Calculated properties

DFT-PBEsol predicts that CaAg3Ge [P4mm, no. 99] has a volume of 20.4 Å³ per atom.
DFT-PBEsol gives CuGa2S3Br [Cm, no. 8] a volume of 21.1 Å³ per atom.
PBEsol+D3(BJ) predicts that Sr2CaAl [P4mm] has a volume of 35.7 Å³ per atom.
DFT (r2SCAN) gives VTaRh6 [P4/mmm] a volume of 13.9 Å³ per atom.
r²SCAN+D3(BJ)-ATM gives MgAg2TiS4 [I-4, no. 82] a volume of 22.4 Å³ per atom.
rSCAN gives PdPtSb [F-43m, no. 216] a volume of 19.9 Å³ per atom.
r²SCAN+D3(BJ) gives CuSiSO2 [Pmc2_1, no. 26] a volume of 14.1 Å³ per atom.
rev-vdW-DF2 predicts that Ca2PdSi [Amm2, no. 38] has a volume of 24.5 Å³ per atom.
vdW-DF-C09 gives MoTlOCl4 [C2, no. 5] ((100) in-plane biaxial strain of -0.75%) a volume of 21.7 Å³ per atom.
r²SCAN+D3(BJ)-ATM gives AlF3 [Pm-3m, no. 221] a volume of 11.6 Å³ per atom. As measured, AlF3 (R-3c) has a volume of 10.90 Å³/atom (diffraction).
HSE12s gives Hg2Ag3 [C2/m] a volume of 19.5 Å³ per atom.
MACE-MPA-0 (machine-learned potential) gives KZnAs [P-6m2, no. 187] a volume of 28.0 Å³ per atom. Measurements on KZnAs (P63/mmc) find a volume of 26.43 Å³/atom (diffraction).
HSEsol predicts that LuGeBi [Cmcm, no. 63] has a volume of 23.8 Å³ per atom.
DFT (LDA) gives W8Hg [I4/mmm] a volume of 15.9 Å³ per atom.
AM05 predicts that Pb3CdTe2S2 [Pmmm] has a volume of 28.7 Å³ per atom.
DFT (r2SCAN) predicts that Mg2Si [Fm-3m, no. 225] has a volume of 21.1 Å³ per atom. Experiment gives it a volume of 21.34 Å³/atom (diffraction).
r²SCAN+D3(BJ)-ATM gives ordered K0.5Na0.5Mg0.25Zn0.75P [Fmm2, no. 42] a volume of 21.1 Å³ per atom.
DFT-PBEsol predicts that VCu3 [Fm-3m] has a volume of 11.8 Å³ per atom.
vdW-DF2 predicts that TiNbCu [P4/nmm, no. 129] has a volume of 16.7 Å³ per atom.
MACE-MPA-0 (machine-learned potential) predicts that Na [Im-3m] (-0.75% biaxial strain in the (111) plane) has a volume of 36.2 Å³ per atom. Experiment gives unstrained Na (Im-3m) a volume of 37.71 Å³/atom (5 K, diffraction).
DFT-PBEsol gives Bi2ScAlO6 [R3, no. 146] a volume of 12.2 Å³ per atom.
DFT-PBEsol gives Nb4N5 [I4/m, no. 87] ((001) in-plane biaxial strain of -1.6%) a volume of 10.8 Å³ per atom. Experiment gives unstrained Nb4N5 (I4/m) a volume of 11.28 Å³/atom (diffraction).
PET-MAD-S 1.6 (machine-learned potential) predicts that Hf2Ti3VN6 [P-3m1, no. 164] has a volume of 10.1 Å³ per atom.
DFT (r2SCAN) gives ordered In0.5Al1.5NAs [Cm, no. 8] a volume of 17.3 Å³ per atom.
WC predicts that chalcopyrite CuBSe2 [I-42d, no. 122] has a volume of 16.9 Å³ per atom.
SevenNet-0 (machine-learned potential) predicts that Cs2SnBrCl3I2 [Fmm2, no. 42] has a volume of 40.7 Å³ per atom.
PET-OMat-S (machine-learned potential) predicts that ordered Cs0.5K0.5NaTe [P4mm, no. 99] ((110) in-plane biaxial strain of -1.2%) has a volume of 38.4 Å³ per atom.
hybrid DFT (HSE06) gives TaVNi6 [Cmmm, no. 65] a volume of 11.4 Å³ per atom.
DFT (r2SCAN) gives SrCdSn2P4 [I-4, no. 82] a volume of 28.0 Å³ per atom.
DFT-PBEsol predicts that CuCdAlS3 [Cm] (+2% biaxial strain in the (001) plane) has a volume of 20.4 Å³ per atom.
hybrid DFT (HSE06) gives CsLiZrF6 [P312, no. 149] a volume of 19.1 Å³ per atom.
vdW-DF predicts that BaAg5 [F-43m] has a volume of 24.4 Å³ per atom. Experiment gives BaAg5 (P6/mmm) a volume of 22.42 Å³/atom (diffraction).